* Hf3Zr3CN5 [P2/m]: DFT (PBEsol) V/N 11.7 Å^3/atom
* ZrPtNi2Si4 [Pm]: PET-OMat-S (machine-learned potential) V/N 14.8 Å^3/atom
* FeSi-type RuGe, at 6 GPa: DFT (PBEsol) V/N 14.0 Å^3/atom
* rock-salt ScAs [Fm-3m], -2% biaxial strain in the (001) plane: DFT-LDA V/N 18.5 Å^3/atom; vs measured: unstrained ScAs (Fm-3m): volume 20.39 Å³/atom (diffraction)
* MoSn2S2Se4 [P-3m1], at 4.5 GPa: rev-vdW-DF2 V/N 21.0 Å^3/atom
* LiNbS3 [R-3c], at 16 GPa: DFT (PBEsol) V/N 16.4 Å^3/atom
* CoNiCu [Imm2]: SevenNet-l3i5 (machine-learned potential) V/N 10.9 Å^3/atom
* MnGa2SiO6 [P-6m2]: DFT (PBEsol) V/N 10.5 Å^3/atom
* W2Mo2S7Se [Cm], -0.5% uniaxial strain along [001]: MACE-MPA-0+D3(BJ) (machine-learned potential) V/N 18.2 Å^3/atom
* ScYO3 [P63/mmc], at 9 GPa: PET-OMat-S+D3(BJ) (machine-learned potential) V/N 13.2 Å^3/atom
* ordered Si0.5Ge0.5 [P63/mmc]: optB88-vdW V/N 19.2 Å^3/atom
* VNbN2 [P3m1]: MACE-MPA-0 (machine-learned potential) (remark: doubtful: it relaxed to a cell whose proportions differ from the given one's by over 8%) V/N 11.9 Å^3/atom
* Au3Cu2Ag3 [P-4m2], under biaxial strain of +1.5% in the (001) plane: DFT (PBE) V/N 16.6 Å^3/atom
* TiVZn6 [P4/mmm], uniaxial [110] strain of +1%: DFT (PBE) V/N 14.6 Å^3/atom
* ordered Hg0.5Zn0.5Te [P-4m2]: revPBE+D3(BJ) V/N 31.1 Å^3/atom
* ZrTa2Nb3N6 [Cm], uniaxial [001] strain of +1.5%: DFT (PBEsol) V/N 10.7 Å^3/atom
* MnBi2Te4 [R-3m], under biaxial strain of -3% in the (0001) plane: rev-vdW-DF2 V/N 30.6 Å^3/atom; vs measured: unstrained MnBi2Te4 (R-3m): volume 31.69 Å³/atom (diffraction)
* wurtzite LiF, under biaxial strain of +2% in the (11-20) plane: CHGNet 0.3.0 (machine-learned potential) V/N 10.8 Å^3/atom; vs measured: unstrained LiF (Fm-3m): volume 8.17 Å³/atom (diffraction)
* Ge3Bi2Se3Te3 [C2/m]: DFT (PBEsol) V/N 27.5 Å^3/atom
* Mg2ZnO3 [P-3m1], +1% biaxial strain in the (0001) plane: PET-OMAD-S (machine-learned potential) V/N 11.3 Å^3/atom
* Ag4CuAl5 [P-6m2], at 4.5 GPa: EAM (force field) (remark: doubtful: it relaxed to a cell whose proportions differ from the given one's by over 8%) V/N 15.7 Å^3/atom
* InGaPAs [R3m], +2% biaxial strain in the (0001) plane: PET-OMat-S (machine-learned potential) V/N 25.9 Å^3/atom
* Hf3WO8 [Pmmm], under biaxial strain of +2% in the (001) plane: CHGNet 0.3.0 (machine-learned potential) V/N 11.1 Å^3/atom
* Zr3Cu4Si2 [P-62m]: DFT (PBEsol) V/N 15.1 Å^3/atom; vs measured: volume 15.55 Å³/atom (diffraction)
* WMo2 [P-3m1], under biaxial strain of +0.5% in the (0001) plane: PET-MAD-S 1.6 (machine-learned potential) V/N 16.0 Å^3/atom
* Hf2TiSiO8 [I-4m2], -1% biaxial strain in the (001) plane: PET-OMat-S+D3(BJ) (machine-learned potential) V/N 11.3 Å^3/atom
* Ba3ZrTi2O9 [Cmmm]: PET-OMAD-S (machine-learned potential) V/N 13.2 Å^3/atom
* Ba2TiNbO6 [Fm-3m], at 8 GPa: PET-OMAD-S (machine-learned potential) V/N 12.5 Å^3/atom
* ordered Rb0.5K0.5AlH4 [Cmmm]: DFT (PBEsol) V/N 11.8 Å^3/atom
* HfTiN2 [P-6m2]: DFT (PBE) V/N 10.8 Å^3/atom
* ordered SnSi1.5Ge0.5C2 [Cm], under biaxial strain of +3% in the (001) plane: SevenNet-l3i5 (machine-learned potential) V/N 15.3 Å^3/atom
* alpha-quartz SiO2, at 4 GPa: PET-MAD-S 1.6 (machine-learned potential) V/N 11.6 Å^3/atom; vs measured: SiO2 (P3121) at ambient pressure: volume 12.58 Å³/atom (diffraction)